DFT results

Formula	Space group	System	Theory	Remark	Result	lab value
Cd	P6/mmm	-	LDA	-	cell volume per atom 20.3 Å³ per atom	Cd (P63/mmc): volume = 21.59 Å³/atom (diffraction)
cubic BaFeO₃	-	-	BLYP	-	net magnetic moment μ 0.70 μB/atom	saturation moment per atom = 0.7 μB (cubic perovskite, powder, in a saturating field, magnetisation)
PtCoCuAl	P4mm	on the lattice of TiCoCuAl	GGA-PBE	-	calculated band-gap energy 0.00 eV	-
zincite (ZnO)	-	-	PET-MAD-S 1.6 (machine-learned potential)	-	cell volume per atom 11.8 Å³ per atom	volume = 11.90 Å³/atom (298 K, diffraction)
SnO	-	2D form, +0.8% uniaxial strain in its plane, at right angles to a shortest lattice vector	PET-OMat-S (machine-learned potential)	-	strain energy per atom -0.018 meV atom⁻¹; 2D uniaxial stress σ (positive in tension) -0.014 N/m	-
CoPtSi₄	R-3m	-	GGA-PBE	-	density of states within about 0.4 eV of the Fermi energy 0.220 states/eV per atom	-
MoSSe	-	2D form, +2% biaxial strain in its plane	PBE+SOC	doubtful	electron affinity 3.90 eV	-
Ni₃Si₂	P-6m2	-	WC	doubtful: it includes the strain energy of another functional's geometry	formation energy from the elements -0.49 eV/atom	Ni3Si2 (Cmc21): formation enthalpy = -228 kJ/mol (thermochemical value of Oelsen and Samson-Himmelstjerna)
ordered Sn₀.₅Ge₀.₅O₂	-	2D form	PBE+D3(BJ)	-	calculated band-gap energy 2.44 eV	-
body-centered cubic Nb	-	-	GGA-PBE	-	cell volume per atom 18.1 Å³ per atom	volume = 17.98 Å³/atom (diffraction)
ordered Sc₀.₅Ga₀.₅N	I4₁/amd	-	GGA-PBE	-	formation energy from the elements -0.97 eV/atom	-
PtNi5	P2/m	+2.25% uniaxial strain along [010], other dimensions held	optB88-vdW	-	net magnetic moment μ 0.60 μB/atom	-
alpha-Sn	Fd-3m	-	GGA-PBE	-	density of states within about 0.2 eV of the Fermi energy 0.060 states/eV per atom; G_Hill 21.34 GPa; VRH-averaged elastic modulus E 53.72 GPa; C11 57.49 GPa; C12 26.87 GPa; C44 26.67 GPa	C11 = 69 GPa (gray tin, 300 K), C12 = 29 GPa (diamond), C44 = 36.2 GPa (gray tin, 300 K); Sn (I41/amd): shear modulus = 17.2 GPa, Young's modulus = 44.3 GPa (298 K, commercially pure)
B₂NAs	R3m	-	SevenNet-0 (machine-learned potential)	doubtful: it relaxed to a cell whose proportions differ from the given one's by over 8%	cell volume per atom 9.3 Å³ per atom	-
BaPbHfZrO6	Pmmm	-	HSE06@PBE	-	calculated direct band gap 4.819 eV	-
ordered Ta₀.₅Nb₀.₅N	P-6	-2.4% biaxial strain in the (0001) plane	GGA-PBE	-	density of states within about 0.4 eV of the Fermi energy 0.124 states/eV per atom	-
Ga₂SeTe₂	-	2D form, on the lattice of Sc2SeTe2	LDA+SOC	-	calculated band-gap energy 0.00 eV	-
CrVMoO₇	P-1	-	PBE+U	-	net magnetic moment μ 0.30 μB/atom	-
KLaZrO₄	P4/nmm	-	GGA-PBEsol	-	ρ_calc 5.051 g/cm3; mean nearest-neighbour distance 2.162 angstrom; a-axis length 3.984 angstrom; lattice parameter c 13.80 angstrom; Zr-site bond length averaged over the 5 nearest neighbours 2.033 angstrom	-
ScTi₆Mo	P-6m2	-	LDA	-	cell volume per atom 16.4 Å³ per atom	-
ordered In₀.₅Al₁.₅O₃	R3	R3 order with 50% unlike pairs	GGA-PBEsol	-	a-axis length 4.963 angstrom; lattice parameter c 13.32 angstrom; ρ_calc 5.117 g/cm3; mean nearest-neighbour distance 1.898 angstrom	-
ordered In₁.₅Al₀.₅O₃	R3	+0.5% biaxial strain in the (11-20) plane	r²SCAN	doubtful	mh* (harmonic average over directions) 2.501 m_e	-
Ti₃Pb₃S₂O₂	C2	-	LAK	-	net magnetic moment μ 0.13 μB/atom	-
Co2FeSi	Fm-3m	-	LDA	-	net magnetic moment μ 1.21 μB/atom	saturation moment per atom = 1.48 μB (full Heusler)
ordered W₀.₅Mo₀.₅N	P-6m2	-	optB88-vdW	-	density of states within about 0.2 eV of the Fermi energy 0.436 states/eV per atom	-
ordered Cd₀.₂₅Zn₀.₇₅O	Cm	+0.75% biaxial strain in the (001) plane	SevenNet-l3i5 (machine-learned potential)	-	strain energy per atom 0.675 meV atom⁻¹; ⟨σ∥⟩ (tension positive) 1.074 GPa	-
γ''-FeN	-	+1.6% uniaxial strain along [110]	GGA-PBEsol	without LO-TO splitting	highest Γ-point phonon frequency 649 cm-1	-
w-BN	P6₃mc	+3% uniaxial strain along [0001]	SevenNet-l3i5 (machine-learned potential)	-	cell volume per atom 6.1 Å³ per atom	unstrained BN (F-43m): volume = 5.91 Å³/atom (diffraction)
AlB5N6	P3m1	+2% uniaxial strain along [1-100]	PET-OMat-S+D3(BJ) (machine-learned potential)	-	strain energy per atom 5.666 meV atom⁻¹; uniaxial tensile stress (negative in compression) 13.52 GPa	-
Nd₂CoO₄	Fmmm	-	MACE-MPA-0 (machine-learned potential)	not the ground state	cell volume per atom 13.2 Å³ per atom	-
Mo₃ReS₆Se₂	P3m1	-	LDA	-	largest atomic spin magnetic moment 0.005 μ_B	-
zinc-blende GaN	F-43m	-	GFN1-xTB (tight binding)	-	cell volume per atom 12.9 Å³ per atom	GaN (P63mc): volume = 11.52 Å³/atom (diffraction)